First-principles data

Experimentally, Ni0.5Mn0.5Al (alloy, Pm-3m) has a saturation moment per atom of 0.385 μB (4 K, vibrating sample magnetometry). Calculations on MnNiAl2 in P4/mmm with r2SCAN yield a net magnetic moment μ of 0.71 Bohr magnetons per atom.
Calculations on the (100) surface of Mn2RuPtP2 in Pmn21 (5.4 Å film) with r2SCAN yield a net magnetic moment μ of 1.25 Bohr magnetons per atom.
With PBEsol, we obtain for AsEuISr in R3m, rhombohedral a net magnetic moment μ of 1.75 Bohr magnetons per atom.
With PBE, we obtain for Sn2FeTaO6 in Fm-3m (remark: not the ground state) a net magnetic moment μ of 0.50 Bohr magnetons per atom.
Calculations on a (111) slab of L12 MnPt3 (8.9 Å slab) with revPBE yield a net magnetic moment μ of 1.10 Bohr magnetons per atom.
With r2SCAN+rVV10, we obtain for a (111) slab of L12 AlFe3 in Pm-3m, cubic (10.4 Å slab) a net magnetic moment μ of 1.84 Bohr magnetons per atom.
Calculations on CoCuNi in Imm2, orthorhombic with PBE yield a net magnetic moment μ of 0.79 Bohr magnetons per atom.
With PBE, we obtain for a (001) slab of MnTe2 in Pa-3, cubic (12.6 Å slab) a net magnetic moment μ of 0.69 Bohr magnetons per atom.